DFT results

formula; symmetry; functional; largest local magnetic moment (spin contribution) [μB]; experiment
MnTe; Cmc21; WC; 4.383; MnTe (P63/mmc): ordered moment 4.35 μB (single crystal, for Mn, single-crystal neutron diffraction at 90 K)